DFT results

optB88-vdW predicts that Fe2TeSe6 (space group #136) has a magnetic moment of 0.51 μB per atom.
PBEsol gives TiFeCoIn intermetallic (space group #216) a volume of 13.3 Å³ per atom.
r2SCAN gives rutile-type tungsten dioxide a formation energy of -2.02 eV per atom. As measured, WO2 (P21/c) has a formation enthalpy of -562.8 kJ/mol.
r2SCAN gives InGa5P2Bi4 (space group #156) a volume of 28.8 Å³ per atom.
r2SCAN+rVV10 predicts that Ge3In2Te6 (space group #166) (using the Ge3Bi2Te6 cell parameters) (remark: doubtful: the gap is so narrow that the bands may be crossed or inverted) has a calculated smallest direct gap of 0.550 eV.
vdW-DF gives Zr2S3Se (space group #42) (at a pressure of 16 GPa) a density of states within about 0.2 eV of the Fermi level of 0.419 states/eV per atom.
RPA@r2SCAN predicts that YAg intermetallic (space group #63) has a formation energy of -0.30 eV per atom. As measured, YAg (Pm-3m) has a formation enthalpy of -53.6 kJ/mol.
PBEsol predicts that Li2MgGeS4 (space group #121) (remark: doubtful) has an electron effective mass of 0.57 electron masses.
r2SCAN+SOC predicts that La4Ga3 intermetallic (space group #148) has a formation energy of -0.54 eV per atom.
HISS+SOC predicts that K2O (dipotassium oxide) (space group #166) (remark: doubtful) has a hole mass (harmonic mean over directions) of 5.093 m_e.
r2SCAN predicts that Sc2MnTeO8 (space group Cmmm) (spins alternating (010) planes) has a volume of 11.3 Å³ per atom.
SevenNet-0 (machine-learned potential) predicts that PbGe7SeTe7 (space group #8) (uniaxially strained by -3% along [100]) has a volume of 29.0 Å³ per atom.
mBJ gives TlMnF3 (thallium manganese fluoride) (space group #221) (uniaxially strained by -1% along [001]) a magnetic moment of 0.00 μB per atom.
HSE06 gives LuZnGe (lutetium zinc germanide) (space group #194) (remark: doubtful: it relaxed to a cell whose proportions differ from the given one's by over 8%) a density of states within about 0.2 eV of the Fermi level of 0.411 states/eV per atom.
TASK predicts that rock-salt yttrium mononitride (space group #225) (strained +3.38% in shear between [001] and [110]) has a calculated smallest direct gap of 1.399 eV. In experiments on unstrained YN (Fm-3m), the smallest direct gap is 1.45 eV (powder, optical absorption edge).
r2SCAN+D3(BJ) predicts that V4TiC5 (space group R-3m) (+1% biaxial strain in the (0001) plane) has a density of states within about 0.2 eV of the Fermi level of 0.385 states/eV per atom, an energy relative to the unstrained cell of 3.814 meV/atom and a mean in-plane stress, positive in tension of 6.635 GPa.